Within DFT-PBE, ZnCdCaSb2 [P3m1, no. 156] is found to have a volume of 28.0 Å³/atom.
Within DFT (r2SCAN), In2O3 [R3m, no. 160] is found to have a volume of 13.4 Å³/atom. Experiment gives In2O3 (R-3c) a volume of 12.61 Å³/atom (diffraction).
Within DFT-PBEsol, AsRuO3 [R3m, no. 160] ((0001) biaxial strain, ε = -1.6%) is found to have a volume of 12.7 Å³/atom.
Within PBE+D3(BJ), ordered GaSe0.5S0.5 [R3m, no. 160] is found to have a volume of 22.9 Å³/atom.
Within PET-OMat-S (machine-learned potential), LiLuH2F2 [R3m, no. 160] (under an applied pressure of 8 GPa) is found to have a volume of 10.3 Å³/atom.
RuO4 [C2/c] (at 6 GPa) was studied in PET-OMat-S+D3(BJ) (machine-learned potential), where its volume equals 12.7 Å³/atom.
LaGaAs [I-4m2] (-3% biaxial strain in the (100) plane) was studied in PBE+D3(BJ), where its volume equals 22.9 Å³/atom.
B2NP [R3m, no. 160] ((0001) biaxial strain, ε = +1.5%) was studied in GFN1-xTB (tight binding), where its volume equals 9.2 Å³/atom.
Within DFT-PBEsol, TaAlO4 [Cmc21, no. 36] is found to have a volume of 11.9 Å³/atom. Experimentally, TaAlO4 (C2/m) has a volume of 11.73 Å³/atom (diffraction).
ordered W0.75Mo0.25O3 [Pmm2, no. 25] was studied in CHGNet 0.3.0 (machine-learned potential), where its volume equals 14.5 Å³/atom.
In4Cu [C2/m, no. 12] (under an applied pressure of 3 GPa) was studied in DFT-PBE, where its volume equals 22.6 Å³/atom.
ordered Ge0.3Si0.7 [Imm2, no. 44] (under an applied pressure of 4 GPa) was studied in PET-MAD-S 1.6 (machine-learned potential), where its volume equals 20.0 Å³/atom.
Within PBE+D3(BJ), VYN2Br2 [R3m, no. 160] (under an applied pressure of 1.5 GPa) is found to have a volume of 17.4 Å³/atom.
Within PET-MAD-S 1.6 (machine-learned potential), PdSi [P213, no. 198] is found to have a volume of 14.2 Å³/atom. In the lab, PdSi (Pnma) shows a volume of 14.51 Å³/atom (diffraction).
ordered Mg0.5Cd0.5Te [I-42d, no. 122] (+3% axial strain in the [001] direction) was studied in DFT-PBEsol, where its volume equals 33.9 Å³/atom.
Pb3SnS2Se2 [Pmmm] (-1% uniaxial strain along [100]) was studied in PET-OMAD-S (machine-learned potential), where its volume equals 26.5 Å³/atom.